Simulation summary

crystal & symmetry & case & method & average volume per atom [Å^3/atom] & experiment \\
\hline
HfTi3C3Si & R3m, no. 160 & ε_[0001] = -0.5%, uniaxial & PBEsol & 12.0 & - \\
CF4 phase II & - & at p = 1.5 GPa & PET-OMat-S+D3(BJ) (machine-learned potential) & 12.0 & CF4 (C2/c) at ambient pressure: volume = 13.32 Å³/atom (diffraction) \\
Zn2SiO4-V & Imma & -1.5% biaxial strain in the (001) plane & r2SCAN & 9.8 & unstrained Zn2SiO4 (Imma): volume = 9.90 Å³/atom (diffraction) \\
ordered NaZnGe0.5Sn0.5 & P-6m2, no. 187 & - & LDA & 19.4 & - \\
Sn3HfS3Se5 & P3m1, no. 156 & - & LDA & 23.2 & - \\
Na5CuN2 & I4/mmm, no. 139 & at p = 2 GPa & PBEsol & 21.6 & - \\
Hf4N3 & C2/m & -2% biaxial strain in the (001) plane & PET-OMAD-S (machine-learned potential) & 12.7 & - \\
Cs2MnF2Cl4 & I4/mmm & - & WC & 26.9 & - \\
Co3AgPt2Sb6 & R-3, no. 148 & - & r2SCAN & 18.9 & - \\
AlGa3TeSeS2 & P1 & P1 order with 0% unlike pairs & MACE-MPA-0+D3(BJ) (machine-learned potential) & 24.3 & - \\
CsCdCO3F & P-6m2 & - & r2SCAN & 15.8 & - \\
In3Ga5N7Sb & Pm & - & PET-OMat-S (machine-learned potential) & 16.3 & - \\
Ta6FeSb2 & P-62m, no. 189 & - & MACE-MPA-0 (machine-learned potential) & 18.0 & - \\
Ru3GaC & Pm-3m & - & HSE06 & 12.6 & - \\
Ba2SrTi3O9 & Cm & - & PET-OMat-S+D3(BJ) (machine-learned potential) & 12.8 & - \\
Nb6AgPd3 & Amm2, no. 38 & - & PBEsol & 16.6 & - \\